compound & symmetry & system & method & remark & result & expt. \\
\hline
InGa2Al3As6 & P3m1 & - & r²SCAN & - & cell length a 4.050 Å; cell parameter along the c axis 20.06 Å; ρ 4.574 g/cc; mean NN distance 2.473 Å & - \\
Sn$_{4}$Hg$_{2}$S$_{3}$Te$_{3}$ & Pm & at 4 GPa & HSE06 & - & cell length a 7.363 Å; b-axis lattice constant 4.270 Å; cell parameter along the c axis 10.73 Å; ρ 6.842 g/cc; mean NN distance 2.669 Å; minimum first-shell coordination distance d$_{min}$ of Hg 2.459 Å & - \\
C$_{7}$H$_{10}$O$_{5}$ & P1 & - & r2SCAN+rVV10 & doubtful & cell length a 5.028 Å; cell parameter along the c axis 7.272 Å & - \\
RbTlAg$_{2}$Te$_{2}$ & P$\bar{3}$m1 & P-3m1 order with 25% unlike pairs & HSE06 & - & cell length a 4.810 Å; cell parameter along the c axis 9.884 Å; ρ 6.378 g/cc; mean NN distance 3.077 Å & - \\
CrIrTe & Cmcm & - & r2SCAN+D3(BJ) & - & cell length a 3.764 Å; b-axis lattice constant 16.51 Å; cell parameter along the c axis 3.839 Å; ρ 10.35 g/cc; mean NN distance 2.481 Å; minimum first-shell coordination distance d$_{min}$ of Cr 2.353 Å & - \\
NiAs-type BeTe & P6$_{3}$/mmc & at 10 GPa & r²SCAN & - & cell length a 3.704 Å; cell parameter along the c axis 5.826 Å; ρ 6.553 g/cc; mean NN distance 2.588 Å; minimum first-shell coordination distance d$_{min}$ of Te 2.588 Å; distance from tellurium to the furthest atom in its first coordination sphere 2.588 Å & BeTe (zincblende, F-43m) at ambient pressure: density = 5.09 g/cm³ (calculated (X-ray) density) \\
α-PbO2-type MgH$_{2}$ & - & +1.6% uniaxial strain along [010] & HSE06 & - & cell length a 4.445 Å; b-axis lattice constant 5.483 Å; cell parameter along the c axis 4.887 Å; ρ 1.468 g/cc; mean NN distance 1.911 Å; minimum first-shell coordination distance d$_{min}$ of H 1.911 Å & MgH2 (Pbcn): a = 4.521, b = 5.438, c = 4.934 Å (295 K, powder diffraction, on the paper's own axes); unstrained MgH2 (P42/mnm): density = 1.45 g/cm³ \\
4H-SnS$_{2}$ & - & - & r2SCAN+rVV10 & - & cell length a 3.662 Å; cell parameter along the c axis 11.93 Å; ρ 4.385 g/cc; mean NN distance 2.572 Å & a = 3.647, c = 11.811 Å (4-layer polytype); SnS2 (α): density = 4.5 g/cm³ \\
W3MoSe4Te4 & Pm & - & r2SCAN+D3(BJ) & - & cell length a 6.104 Å; b-axis lattice constant 3.384 Å; cell parameter along the c axis 13.97 Å; ρ 8.479 g/cc; mean NN distance 2.622 Å; interaxial angle β in the conventional cell 90.36 degrees & - \\
W$_{2}$Co$_{3}$PtNi$_{2}$ & Pmm2 & -0.75% uniaxial strain along [001] & r²SCAN & - & cell length a 3.516 Å; b-axis lattice constant 5.280 Å; cell parameter along the c axis 5.212 Å; ρ 14.71 g/cc; mean NN distance 2.499 Å; minimum first-shell coordination distance d$_{min}$ of Co 2.466 Å & - \\
Zr$_{5}$BSn$_{3}$ & P6$_{3}$/mcm & +0.5% uniaxial strain along [1-100] & r²SCAN & - & cell length a 8.581 Å; cell parameter along the c axis 5.825 Å; ρ 7.381 g/cc; mean NN distance 2.721 Å; minimum first-shell coordination distance d$_{min}$ of Sn 2.967 Å; distance from tin to the furthest atom in its first coordination sphere 3.719 Å & - \\
Fe7Co2 & P-3m1 & +0.5% biaxial strain in the (0001) plane & PBEsol & - & cell length a 3.983 Å; cell parameter along the c axis 7.255 Å; ρ 8.478 g/cc; mean NN distance 2.409 Å; minimum first-shell coordination distance d$_{min}$ of Co 2.405 Å; distance from cobalt to the furthest atom in its first coordination sphere 2.437 Å & - \\
Al$_{5}$P$_{4}$As & R$\bar{3}$m & - & r²SCAN & - & cell length a 3.589 Å; cell parameter along the c axis 44.37 Å; ρ 3.359 g/cc; mean NN distance 2.519 Å & - \\
HfTiNbSn & P4mm & +0.8% biaxial strain in the (001) plane & r²SCAN & - & cell length a 3.543 Å; cell parameter along the c axis 6.270 Å; ρ 9.241 g/cc; mean NN distance 2.918 Å; minimum first-shell coordination distance d$_{min}$ of Sn 2.955 Å; distance from tin to the furthest atom in its first coordination sphere 3.543 Å & - \\
MgPbSnTe$_{3}$ & P3m1 & +3% uniaxial strain along [0001] & HSE06 & - & cell length a 4.397 Å; cell parameter along the c axis 11.22 Å; ρ 6.477 g/cc; mean NN distance 3.104 Å; minimum first-shell coordination distance d$_{min}$ of Pb 3.219 Å; distance from lead to the furthest atom in its first coordination sphere 3.300 Å & - \\
RuTiTaO$_{6}$ & P4$_{2}$nm & - & r²SCAN & - & cell length a 4.723 Å; cell parameter along the c axis 8.907 Å; ρ 7.119 g/cc; mean NN distance 1.972 Å; minimum first-shell coordination distance d$_{min}$ of Ta 1.967 Å; distance from tantalum to the furthest atom in its first coordination sphere 2.017 Å & - \\